DFT results

CsKTeF6 [P312]
functional: r²SCAN
electron effective mass: 1.89 electron masses

Mn$_7$Sn [I4/mmm, #139]
functional: MACE-MPA-0 (machine-learned potential)
remark: not the ground state
formation energy: 0.05 eV per atom

Zr$_2$NiSi$_3$ [Fmmm, #69]
functional: MACE-MPA-0 (machine-learned potential)
remark: without LO-TO splitting
highest zone-center phonon: 502 cm⁻¹

AuCu$_3$ [I4/mmm, #139]
functional: r²SCAN
volume: 13.1 Å³ per atom
measured: AuCu3 (Pm-3m): volume = 13.08 Å³/atom (diffraction)

NiRuF$_6$ [P312, #149]
functional: optPBE-vdW
magnetic moment: 0.50 μB per atom

V$_2$AlC (vanadium aluminum carbide) [R-3m, #166]
functional: r²SCAN
density: 4.838 g/cm³
mean distance to the nearest neighbour: 2.199 Å
lattice constant a: 2.895 Å
lattice constant c: 19.99 Å
shortest distance from V to another atom: 2.005 Å
measured: V2AlC (P63/mmc): density = 4.81 g/cm³ (polycrystal)

wurtz-kesterite Ag$_2$ZnSiS$_4$
functional: HSE06
shortest distance from Si to its first shell of neighbours: 2.127 Å
longest distance from Si to its first shell of neighbours: 2.135 Å

Rb$_2$AsGeH [P2$_1$/m, #11]
functional: r2SCAN+rVV10
formation energy: -0.39 eV per atom

Cs$_4$PtO$_4$ [C2/m, #12], (001) in-plane biaxial strain of -1.5%
functional: SevenNet-0 (machine-learned potential)
energy relative to the unstrained cell: 1.996 meV/atom
mean in-plane stress, positive in tension: -0.834 GPa

W$_2$B (ditungsten boride) [I4/mcm, #140], at p = 9 GPa
functional: HSE06
volume: 11.9 Å³ per atom
measured: W2B (I4/mcm) at ambient pressure: volume = 12.26 Å³/atom (diffraction)

ordered WS$_{1.5}$Se$_{0.5}$ [R3m, #160], 15% unlike-species pairs, R3m ordering
functional: GFN1-xTB (tight binding)
calculated smallest direct gap: 1.387 eV

ordered Ta$_{0.5}$Nb$_{0.5}$W [Pmmm, #47], (001) in-plane biaxial strain of +3%
functional: rSCAN
density of states within about 0.2 eV of the Fermi level: 0.677 states/eV per atom
mean Fermi velocity: 6.665 10⁵ m/s

Mo$_4$Ru$_2$NiAl$_9$ [P4mm, #99]
functional: PET-OMat-S (machine-learned potential)
remark: without LO-TO splitting
highest zone-center phonon: 416 cm⁻¹

MgMnSe2 [P-4m2], at 1.5 GPa
functional: WC
magnetic moment: 1.25 μB per atom

RuGaCl6 [R-3]
functional: SevenNet-l3i5 (machine-learned potential)
volume: 21.6 Å³ per atom

Rb$_2$CsNbO$_4$ [I-42m, #121], +3% [001]/[100] shear strain
functional: evGW0@r2SCAN
calculated band gap: 5.47 eV

TiTa7 [P4/mmm], -1% uniaxial strain along [001]
functional: r²SCAN
density of states within about 0.2 eV of the Fermi level: 1.433 states/eV per atom
energy relative to the unstrained cell: 0.811 meV/atom
uniaxial stress, positive in tension: -1.343 GPa

P [Pm-3m]
functional: mTASK
remark: doubtful: the k-mesh, or the interpolation on it, may be too coarse
reflectance at 589 nm: 87.00 %
refractive index at 589 nm: 1.044
extinction coefficient at 589 nm: 5.287
refractive index at 193 nm: 2.143
extinction coefficient at 193 nm: 2.014
measured: P (yellow, I-43m): refractive index = 2.1168

CrIr3 [Cmcm]
functional: SevenNet-l3i5 (machine-learned potential)
volume: 13.8 Å³ per atom

Mo5Co [C2/m]
functional: MACE-MPA-0 (machine-learned potential)
formation energy: 0.28 eV per atom

W$_5$RuNi$_2$ [P-4m2, #115]
functional: HSEsol
volume: 13.9 Å³ per atom

SrCuSeF [P4/nmm]
functional: HLE17
median energy of the optical transitions: 6.393 eV

Fe7Ni [Pmmm], -1.5% biaxial strain in the (001) plane
functional: r²SCAN
lattice constant a: 2.808 Å
lattice constant b: 3.985 Å
lattice constant c: 8.166 Å
density: 8.170 g/cm³
mean distance to the nearest neighbour: 2.437 Å
shortest distance from Ni to its first shell of neighbours: 2.437 Å

ordered Ta$_{0.5}$Nb$_{0.5}$Pd$_3$ [P2$_1$/m, #11], at p = 2 GPa
functional: r²SCAN
volume: 15.2 Å³ per atom

hcp ruthenium metal, -0.75% strain applied along the [11-20] axis
functional: PBEsol
volume: 13.3 Å³ per atom
measured: unstrained Ru (P63/mmc): volume = 13.55 Å³/atom (diffraction)

LiCd2GaSe3S [Cm], Cm order with 50% unlike pairs
functional: HSE06
formation energy: -0.88 eV per atom

TaCo [Pm-3m, #221]
functional: PBEsol+DMFT
remark: not the ground state
largest lasting moment of a d shell in the paramagnet: 0.714 μB
largest instantaneous moment of a d shell: 1.555 μB
mass enhancement of the quasiparticles: 1.957

Li$_8$Pb [I4/mmm, #139], in the unit cell of Li$_8$Ge
functional: HSE06
calculated band gap: 0.00 eV

MnFeCoNi$_5$ [P4/mmm, #123]
functional: PET-OMat-S (machine-learned potential)
elastic constant C44: 132.7 GPa
Poisson's ratio (Hill average): 0.282
longitudinal speed of sound in a polycrystal: 5.920 km/s
transverse speed of sound in a polycrystal: 3.263 km/s
elastic Debye temperature: 484.9 K

InScZnO4 [R3m], -2% biaxial strain in the (0001) plane
functional: r²SCAN
energy relative to the unstrained cell: 11.71 meV/atom
mean in-plane stress, positive in tension: -7.459 GPa

TiB [I41/amd]
functional: PET-OMat-S (machine-learned potential)
volume: 10.6 Å³ per atom
measured: TiB (Pnma): volume = 10.67 Å³/atom (diffraction)

ordered PbSe$_{0.8}$Te$_{0.2}$ [R3m, #160]
functional: r²SCAN
electron effective mass: 0.63 electron masses